First-principles data

[HSE06] TlSc5O8 [C2/m]: theoretical least direct gap = 3.65 eV, theoretical band gap with spin-orbit coupling = 3.05 eV
[r²SCAN+rVV10] Ba2Th2ScSb3S2 [I4/mmm]: density = 6.54 g/cm³, energy above competing phases = 52 meV/atom, cohesive energy = 5.18 eV/atom, states at Fermi level = 0.38 per eV per atom
[r2SCAN] ZrPt [Cmcm], (111) surface: work function = 3.95 eV
[r²SCANh] Hf3PdPtAuAl2Sb [P3m1]: net magnetic moment = 0.00 μB per atom
[r2SCAN] Co2Fe2O3N [Cmm2], (201) surface (remark: perhaps lowered by a distortion): surface energy = 0.94 J/m²
[r2SCAN] Ra2ZrTaO6 [R-3m]: volume = 14.7 Å³ per atom
[r2SCAN] Ir7Si17 [Fm-3m]: bulk modulus = 178 GPa
[r²SCAN+rVV10] K2Nb(O2)F5 [Cmcm]: net magnetic moment = 0.00 μB per atom
[r2SCAN] Ti2W3N5(10-3) surface [Cm]: surface energy = 2.58 J/m²
[r2SCAN] Ca2HfTiO6 [P2_1/c]: shear modulus = 104 GPa, Young's modulus = 261 GPa
[r2SCAN] KGd2Ru8Si4As4 [P4/mmm]: density = 6.72 g/cm³, cohesive energy = 5.37 eV/atom, states at Fermi level = 0.291 per eV per atom
[r²SCAN+rVV10] KZr6C4Te4 [P2/m]: formation energy = -0.99 eV per atom
[r2SCAN] Sc11Ge10 [I4/mmm]: formation energy = -0.89 eV per atom
[RPBE] Co4GeP3 [P21/m], (11-2) surface: adsorption energy of H by RPBE = -0.19 eV
[r2SCAN] Rb2AcF5 [Cmcm]: theoretical least direct gap = 6.29 eV
[r2SCAN] ZrAg2Al5 [P4mm]: net magnetic moment = 0.00 μB per atom
[r²SCAN+rVV10] Li2LuYTe4(001) surface [P2/m]: surface energy = 0.51 J/m²
[HSE06] rhombohedral LaGaO3 [R-3c]: theoretical band gap = 5.50 eV [experimental value: LaGaO3 (orthorhombic perovskite, Pnma): band gap 4.4 eV]
[GW (G0W0@r²SCAN)] BaH2S4 [P2_1], start: r²SCAN: theoretical band gap = 3.07 eV
[r²SCAN+rVV10] LiLa3SnTe3 [P2_1/m]: bulk modulus = 40 GPa
[HSE06] Pt2BrCl3 [Cmc21]: volume = 31.2 Å³ per atom
[HSE06] CuInS2 [Cm]: volume = 21.6 Å³ per atom [experimental value: CuInS2 (I-42d): volume 21.22 Å³/atom (diffraction)]
[RPBE] Sr5Te2S3 [R-3m], compare: mixture: volume in RPBE = 32.86 Å³ per atom, formation energy in RPBE = -1.905 eV per atom
[PBEsol] La9ThAl2N5 [P4/mmm]: net magnetic moment = 0.00 μB per atom
[r2SCAN] LaMg8 [I4/mmm]: density = 2.49 g/cm³, energy above competing phases = 64 meV/atom, cohesive energy = 1.99 eV/atom, states at Fermi level = 0.30 per eV per atom
[r2SCAN] RbBi3O5 [P2_1/c]: shear modulus = 15 GPa, Young's modulus = 37 GPa
[r2SCAN] tetragonal LaVO4 [I41/amd], neutral O vacancy, O-rich: formation energy = 5.67 eV
[r²SCAN+rVV10] SrTaCN [P4/nmm]: formation energy = -0.95 eV per atom
[r²SCAN+rVV10] VSb2I2 [P-3m1]: formation energy = -0.48 eV per atom
[r2SCAN] ZrTa2C3 [P-3m1], dilute limit of Cu doping: heat of solution of Cu = 2.62 eV, heat of solution of Cu at saturation = 2.62 eV, change of volume by one atom of Cu = 8.9 Å³, excess of the heat at saturation over that from the element = 0.00 eV
[HSE06] Cu2MgRe2Cl12 [P2]: theoretical least direct gap = 1.20 eV
[G0W0 with spin-orbit coupling] Zn4GaAlAs2Se4 [C222]: theoretical band gap = 2.16 eV